Simulation summary

[r2SCAN meta-GGA] CoNiSi2 in P4mm: calculated band gap = 0.00 eV
[HSE12+SOC] Ti6HfNb2In3 in Cmmm: density of states within about 0.4 eV of the Fermi level = 0.607 states/eV per atom
[r2SCAN meta-GGA] NiAuIn2 in P4/mmm, under an applied pressure of 10 GPa: density of states within about 0.2 eV of the Fermi level = 0.250 states/eV per atom, mean Fermi velocity = 11.18 10⁵ m/s
[PET-OMat-S+D3(BJ) (machine-learned potential)] OsSi4P4 in P1, +1.5% uniaxial strain parallel to [010]: energy relative to the unstrained cell = 2.403 meV/atom, uniaxial stress, positive in tension = 3.085 GPa
[HSE06 hybrid DFT] In2Te in P-3m1 (remark: doubtful): mean Fermi velocity = 6.747 10⁵ m/s
[r2SCAN+SOC] HfS in I4_1md, (001) in-plane biaxial strain of -1%: volume = 16.9 Å³ per atom
[PET-OMAD-S (machine-learned potential)] Cd4SnS5 in I4/mmm, at 1 GPa: volume = 20.1 Å³ per atom
[GGA-PBEsol] LaNbO4 in I4_1/amd (remark: without LO-TO splitting): highest zone-center phonon frequency = 865 cm⁻¹ [lab value: LaNbO4 (C2/c): highest zone-centre phonon 803 cm⁻¹ (at room temperature, by Raman spectroscopy, on a polycrystal)]
[SevenNet-l3i5 (machine-learned potential)] Ca2ZnAuN in P4/mmm: shear modulus (Hill average) = 31.54 GPa, Young's modulus (Hill average) = 80.69 GPa, elastic constant C11 = 108.0 GPa, elastic constant C12 = 22.72 GPa, elastic constant C13 = 38.34 GPa, elastic constant C33 = 143.1 GPa
[mBEEF] Hf2AlO in P6_3/mmc (remark: doubtful: it includes the strain energy of another functional's geometry): formation energy = -1.41 eV per atom
[PET-MAD-S 1.6 (machine-learned potential)] Ti2PtAl5 in Cmmm: lowest optical phonon at the zone centre (negative if imaginary) = 100.9 cm⁻¹
[r2SCAN+rVV10] GeHgSe2 in R3m, on the lattice of SnHgSe2: lowest optical phonon at the zone centre (negative if imaginary) = 27.40 cm⁻¹